trigonal Fe2Co [P-3m1] (biaxially strained by -2.4% in the (0001) plane) was studied in TM, where its calculated energy band gap equals 0.00 eV.
Within DFT (PBEsol), cubic LiHfIrSi [F-43m] (remark: without LO-TO splitting) is found to have a highest optical phonon frequency at Γ of 427 cm^-1.
monoclinic MgGaF5 [C2/c] (biaxially strained by -1.2% in the (100) plane) was studied in hybrid DFT (HSE06), where its electron effective mass equals 0.56 mₑ.
Within hybrid DFT (HSE06), cubic ordered Mg0.25Zn0.75Te [P-43m] is found to have a calculated energy band gap of 2.30 eV. Measurements on Mg0.25Zn0.75Te (alloy, F-43m) find a band gap of 2.4 eV (UV-vis-NIR transmittance).
Within DFT (PBEsol), Bi2O2Se [I4/mmm] (+2.25% shear strain between [001] and [100]) is found to have an electron effective mass of 0.16 mₑ. As measured, unstrained Bi2O2Se (I4/mmm) has an electron mass of 0.13 m_e (in the basal plane, Shubnikov-de Haas oscillations).
trigonal Cs3Cl2Br [P-3m1] was studied in PBEsol+D3, where its electron effective mass equals 0.37 mₑ.
monoclinic Hf2TiSe6 [C2/m] (+1% strain applied along the [010] axis) was studied in HSE06+D3, where its longest Se–X distance (X = first-shell neighbor) equals 2.668 Å and its average Poisson strain equals -0.176 %.
Within DFT (r2SCAN), cubic VRu3 [Pm-3m] is found to have an enthalpy of formation of -0.09 eV atom⁻¹.
cubic WMn2 [Fd-3m] was studied in MS2, where its calculated energy band gap equals 0.00 eV.
Within DFT (r2SCAN), rhombohedral Mg2AgO6I [R3] (R3 atomic arrangement with 62% mixed pairs) is found to have a calculated density of 5.247 g/cc, an average nearest-neighbor distance ⟨d_NN⟩ of 1.969 Å, a cell length a of 5.311 Å and a c of 29.49 Å.
trigonal CsLiZrF6 [P312] (biaxially strained by +3% in the (0001) plane) was studied in WC, where its calculated minimum direct energy gap equals 6.990 eV.
Within MACE-MPA-0 (machine-learned potential), monoclinic CdTiSi2O7 [C2] is found to have an enthalpy of formation of -2.70 eV atom⁻¹.